Within r2SCAN meta-GGA, TaWRu4In2 in R-3m (1 + 1 superlattice) is found to have a density of states within about 0.4 eV of the Fermi level of 0.818 states/eV per atom.
Co2 Nb1 in Fd-3m, No. 227 was studied in GGA-PBEsol, where its density of states within about 0.4 eV of the Fermi level equals 1.512 states/eV per atom.
Ni1 Pt1 Zn6 in P4/mmm, No. 123 (1 + 1 superlattice) was studied in GGA-PBEsol, where its volume equals 13 Å³ per atom.
Within GGA-PBEsol, Al2 Cd1 Ti1 in P4/mmm, No. 123 is found to have a volume of 17 Å³ per atom.
Within SCAN0, InGaP2 in P-421m (2 + 2 superlattice) is found to have a computed band gap of 2.8 eV. In the lab, Ga0.5In0.5P (alloy, F-43m) shows a band gap of 1.9 eV (298 K, direct, disordered, lattice-matched to GaAs, spectroscopic ellipsometry).
Within GGA-PBEsol, Ge1 Hf2 Ru2 Si1 in P-6m2, No. 187 (2 + 2 superlattice) is found to have a formation energy of -0.6 eV per atom.
Within HSE06 hybrid DFT, S2 Se1 Te1 Zn4 in P-4m2, No. 115 is found to have a lattice constant a of 4.020 Å, a lattice constant c of 11.30 Å, a density of 4.837 g/cm³, a mean distance to the nearest neighbour of 2.424 Å and a mean distance from Zn to its 4 nearest neighbours of 2.460 Å.
Bi2 Ca1 Cd1 N2 Sr4 in P4/mmm, No. 123 (1 + 1 superlattice) was studied in SCAN, where its computed band gap equals 0.0 eV.
Within optB86b-vdW, CuAgAl2O4 in R-3m (1 + 1 superlattice) is found to have an electron effective mass of 0.74 electron masses.
Au1 Cu1 Mg4 Sr2 in C2/m, No. 12 (2 + 2 superlattice) was studied in BEEF-vdW (remark: doubtful: it includes the strain energy of another functional's geometry), where its formation energy equals -0.3 eV per atom.
Br2 Cr1 F1 In1 in P4/mmm, No. 123 was studied in vdW-DF2 (remark: doubtful: it includes the strain energy of another functional's geometry), where its formation energy equals -1.5 eV per atom.
Within r²SCAN+rVV10, As2 La1 O2 Y1 Zn2 in P4mm, No. 99 (1 + 1 superlattice) is found to have an onset of strong absorption (10 per μm) of 2.667 eV, a reflectance at 589 nm of 31.26 %, a refractive index at 589 nm of 3.536, an extinction coefficient at 589 nm of 0.043, a refractive index at 193 nm of 1.437 and an extinction coefficient at 193 nm of 1.899.
Within B1WC, Ba3 O2 Sn2 Sr3 in R-3m, No. 166 (1 + 1 superlattice) (remark: doubtful: the k-points may have missed a band edge, or a crossing of bands) is found to have a computed band gap of 0.2 eV.
Au1 Cs1 S1 Se1 in P2/m, No. 10 (4 + 4 superlattice) was studied in MACE-MPA-0 (machine-learned potential), where its formation energy equals -0.6 eV per atom.
In1 Ni4 Y1 in F-43m, No. 216 was studied in r2SCAN meta-GGA, where its formation energy equals -0.4 eV per atom.
Ag1 Ru1 W2 in P4/mmm, No. 123 was studied in rVV10, where its density of states within about 0.4 eV of the Fermi level equals 0.661 states/eV per atom.
Within SevenNet-l3i5 (machine-learned potential), Hf3 Ni1 Pt2 in P21/m, No. 11 is found to have a volume of 18 Å³ per atom.
Within WC, Pt2In3 in P-3m1 is found to have a density of states within about 0.4 eV of the Fermi level of 0.262 states/eV per atom.
MnP-type NiSi in Pnma was studied in r2SCAN meta-GGA, where its lattice constant a equals 5.089 Å, its lattice constant b equals 3.361 Å, its lattice constant c equals 5.563 Å, its density equals 6.059 g/cm³, its mean distance to the nearest neighbour equals 2.263 Å and its mean distance from Ni to its 10 nearest neighbours equals 2.467 Å. In the lab, it shows a = 5.178, b = 3.331 Å (orthorhombic Pnma, Pnma setting, powder XRD, on the paper's own axes) and a density of 5.92 g/cm³.
Within PET-MAD-S 1.6 (machine-learned potential), Ga2 Mg1 Ti2 Zn1 in P-6m2, No. 187 (1 + 1 superlattice) is found to have an elastic Debye temperature of 428.6 K.
Within mBEEF, Co2 Mn2 Ti1 Zr1 in Imm2, No. 44 (1 + 1 superlattice) (remark: doubtful) is found to have a computed band gap of 0.0 eV.
Within DFT-LDA, chalcopyrite ZnSiP2 is found to have a computed band gap of 1.2 eV. Measurements on it find a band gap of 2.05 eV (chalcopyrite, single crystal, 298 K, approximate value).
Ir6 Mn1 Mo1 in P-6m2, No. 187 (1 + 1 superlattice) was studied in r2SCAN meta-GGA, where its magnetic moment equals 0.4 μB per atom.
Within GGA-PBEsol, Ga1 Ir1 Ru1 Ti1 in R-3m, No. 166 (2 + 2 superlattice) is found to have an elastic Debye temperature of 433.0 K.
delafossite CuGaO2 in R-3m, No. 166 was studied in HSE06 hybrid DFT, where its volume equals 11 Å³ per atom. When CuGaO2 (R-3m) is measured, the volume is 11.32 Å³/atom (diffraction).
Within r2SCAN meta-GGA, As1 Lu2 N1 in R-3m, No. 166 is found to have a volume of 18 Å³ per atom.
Within BEEF-vdW, Ir6 Ti1 Zr1 in Fm-3m, No. 225 (1 + 1 superlattice) is found to have a density of states within about 0.4 eV of the Fermi level of 0.758 states/eV per atom.
Al1 Cu1 Pd2 in Pmmm, No. 47 (3 + 3 superlattice) was studied in HSE06 hybrid DFT, where its density of states within about 0.4 eV of the Fermi level equals 0.193 states/eV per atom.
Within DFT-LDA, AlB2-type HfB2 in P6/mmm is found to have a density of states within about 0.4 eV of the Fermi level of 0.098 states/eV per atom, a shear modulus (Hill average) of 270.4 GPa, a Young's modulus (Hill average) of 615.2 GPa, an elastic constant C11 of 652.7 GPa, an elastic constant C12 of 71.07 GPa and an elastic constant C13 of 145.7 GPa. When it is measured, the shear modulus is 223 GPa (ceramic) and the Young's modulus is 480 GPa (hexagonal).
CeSeCl in P4/nmm was studied in r2SCAN meta-GGA, where its formation energy equals -2.3 eV per atom.
Within PET-OMat-S (machine-learned potential), Ba2Sr2Hg3Ga in Pm (2 + 2 superlattice) is found to have a shear modulus (Hill average) of 5.41 GPa, a Young's modulus (Hill average) of 14.99 GPa, a Poisson's ratio (Hill average) of 0.385, a longitudinal speed of sound in a polycrystal of 2.110 km/s, a transverse speed of sound in a polycrystal of 0.911 km/s and an elastic Debye temperature of 93.08 K.
C3 Zn2 in C2/m, No. 12 was studied in GGA-PBEsol, where its volume equals 11 Å³ per atom.